Simulation summary

| Crystal | Symmetry | System | Functional | Result | measured |
|---|---|---|---|---|---|
| KBiO3 | Pnma | - | BEEF-vdW | density 5.62 g/cm³; energy above competing phases 79 meV/atom | - |
| PdO2 | Pnnm | - | DFT-HSE06 | computed band gap 1.46 eV | - |
| Zn2AlVN4 | I-4 | - | DFT-r2SCAN | shear modulus 83.7 GPa; Young's modulus 218 GPa | - |
| Mg2NiF6 | P42/mnm | (103) face | DFT-r2SCAN | surface energy 0.89 J/m2 | - |
| KMg2Al2SbTe4 | C2 | - | r2SCAN+rVV10 | formation energy -0.72 eV/atom | - |
| TiTe2 | P63mc | - | r2SCAN+rVV10 | barrier to sliding 1.52 meV/Å²; barrier to sliding, at the harder gap if there are two 1.52 meV/Å² | - |
| Mg2Zr3N5 | I4/mmm | - | DFT-r2SCAN | density 5.67 g/cm³; energy above competing phases 21 meV/atom; cohesive energy 6.11 eV/atom; states at Fermi level 0.13 per eV per atom | - |
| GdPd6Sn | Fm-3m | (110) face | DFT-r2SCAN | surface energy 1.47 J/m2 | - |
| NaMn2FeO6 | Pnma | - | r2SCAN+U | volume 10.1 Å³/atom | - |
| CaNi2Ga2 | I4/mmm | (104) surface | DFT-r2SCAN | surface energy 1.15 J/m2 | - |
| Mg2Ti3N2 | P63/mmc | - | DFT-r2SCAN | bulk modulus 112 GPa | - |
| KTl3MnV2TeO12 | P1 | - | r2SCAN+rVV10, with faces that a learned potential relaxed and DFT didn't | formation energy of a 5 nm particle, from slabs that a learned potential relaxed and DFT didn't -1.785 eV per atom | - |
| Be2AlSbTe2 | Pmmm | - | r2SCAN+rVV10 | volume 31.0 Å³/atom | - |
| Nd2Si2O7 | P41212 | - | DFT-r2SCAN | volume 13.3 Å³/atom | Nd2Si2O7 (P212121): volume = 13.84 Å³/atom (diffraction) |
| Cu2Ni4(TeO6)(TeO3)2 | P21212 | - | r2SCAN+U | shear modulus 42 GPa; Young's modulus 109 GPa | - |
| HfZrO4 | C2/m | - | DFT-r2SCAN | volume 14.7 Å³/atom | - |